DFT results

Calculations on hexagonal Al3 Ni1 Sc3 Si2 in P-62m, #189 with r²SCAN yield a formation energy of -0.8 eV/atom. Calculations on CaVZnF6 in P312 (+3.6% biaxial strain in the (0001) plane, other dimensions held) with MACE-MPA-0 (machine-learned potential) yield an energy relative to the unstrained cell of 19.84 meV/atom and a mean in-plane stress, positive in tension of 6.004 GPa. Calculations on trigonal As4 Au2 Ba3 Cu2 in P-3m1, #164 with TPSS (remark: doubtful: it includes the strain energy of another functional's geometry) yield a formation energy of -0.6 eV/atom. Calculations on tetragonal Cu1 Sn2 in I4/mcm, #140 with HSE yield a density of states within about 0.2 eV of the Fermi level of 0.367 states/eV per atom. With DFT-LDA, we obtain for Cd2GeSe4 in I-42m a computed band gap of 1.2 eV. With HSE, we obtain for tetragonal AlNbO4 (aluminum niobate) in I-4m2, #119 (relaxed from I-4m2) a computed smallest direct gap of 3.245 eV and a hole mass (harmonic mean over directions) of 2.610 m_e. With HISS+SOC, we obtain for TiPd2Cu in I4/mmm a computed band gap of 0.0 eV. Calculations on A15 V3Pt in Pm-3n (-1.5% uniaxial strain along [110]) with GGA-PBEsol yield a density of states within about 0.2 eV of the Fermi level of 1.401 states/eV per atom, an energy relative to the unstrained cell of 2.408 meV/atom and a uniaxial stress, positive in tension of -3.958 GPa. With GGA-PBEsol, we obtain for orthorhombic Al1 B3 P2 Sb2 in Cmm2, #35 a density of states within about 0.2 eV of the Fermi level of 0.051 states/eV per atom. With r²SCAN, we obtain for tetragonal Hf1 Pb2 Se4 in I4/mmm, #139 (remark: doubtful) a hole mass (harmonic mean over directions) of 0.182 m_e. Calculations on ZrSn2O6 in P-31m with r²SCAN yield a volume of 12 Å³/atom. With MACE-MPA-0 (machine-learned potential), we obtain for rhombohedral Ag3 O4 Sb1 in R3c, #161 (remark: doubtful) a volume of 16 Å³/atom. Calculations on trigonal Cd1 Mg1 O3 Zn1 in P3m1, #156 (-0.75% [1-100] uniaxial strain) with PBEsol on HSE06 bands+SOC yield an electron mobility at 300 K (mean over directions) of 198.0 cm²/(V s), an electron mobility at 300 K (along the stress) of 173.7 cm²/(V s) and an electron mobility at 300 K (across the stress, on average) of 210.1 cm²/(V s). Calculations on zinc-blende ZnTe (+1.5% [001]/[110] shear strain) with MACE-MPA-0 (machine-learned potential) yield an energy relative to the unstrained cell of 0.602 meV/atom and a shear stress of 0.428 GPa. Calculations on tetragonal Ag1 In4 Ni1 in P4/mmm, #123 with r²SCAN yield a density of states within about 0.2 eV of the Fermi level of 0.351 states/eV per atom, a Drude plasma energy (mean over directions) of 6.967 eV, a Drude plasma energy (in the basal plane) of 7.253 eV, a Drude plasma energy (along c) of 6.357 eV, a resistivity times mean free path, ρλ (mean over directions) of 11.08 10⁻¹⁶ Ω m² and a resistivity times mean free path, ρλ (in the basal plane) of 10.38 10⁻¹⁶ Ω m². With r²SCAN, we obtain for tetragonal Pt1 Rh2 Ru1 in P4/mmm, #123 a lattice constant a of 2.695 Å, a lattice constant c of 7.732 Å, a density of 14.84 g/cm³ and a mean distance to the nearest neighbour of 2.661 Å. Calculations on tetragonal Co4 Rh1 in I4/m, #87 (under biaxial strain of +1% in the (001) plane) with SevenNet-l3i5 (machine-learned potential) yield a volume of 11 Å³/atom. With PET-MAD-S 1.6 (machine-learned potential), we obtain for monoclinic Cl1 H1 K2 S1 in P21/m, #11 a shear modulus (Hill average) of 8.50 GPa, a Young's modulus (Hill average) of 21.86 GPa, a Poisson's ratio (Hill average) of 0.286, a longitudinal speed of sound in a polycrystal of 3.916 km/s, a transverse speed of sound in a polycrystal of 2.145 km/s and an elastic Debye temperature of 239.2 K. With HSE, we obtain for tetragonal Ba2 F2 Hg1 Te2 in P-4m2, #115 a formation energy of -2.4 eV/atom. Calculations on rhombohedral In1 Pd2 Sr1 in R-3m, #166 with HSE yield a computed band gap of 0.0 eV. With MS-PBEl, we obtain for hexagonal Ag2 Al3 Sr1 in P6/mmm, #191 a volume of 20 Å³/atom. With PBEsol+DMFT, we obtain for Ni4N in Pm-3m (-1.6% biaxial strain in the (001) plane) a computed band gap of 0.0 eV. With r²SCAN, we obtain for tetragonal Fe2 Ni3 Pd1 in P4/mmm, #123 a net magnetic moment of 1.3 μB/atom. With GGA-PBEsol, we obtain for zinc-blende mercury selenide (under biaxial strain of -1% in the (111) plane) a volume of 29 Å³/atom. Experimentally, unstrained HgSe (F-43m) has a volume of 27.98 Å³/atom (diffraction).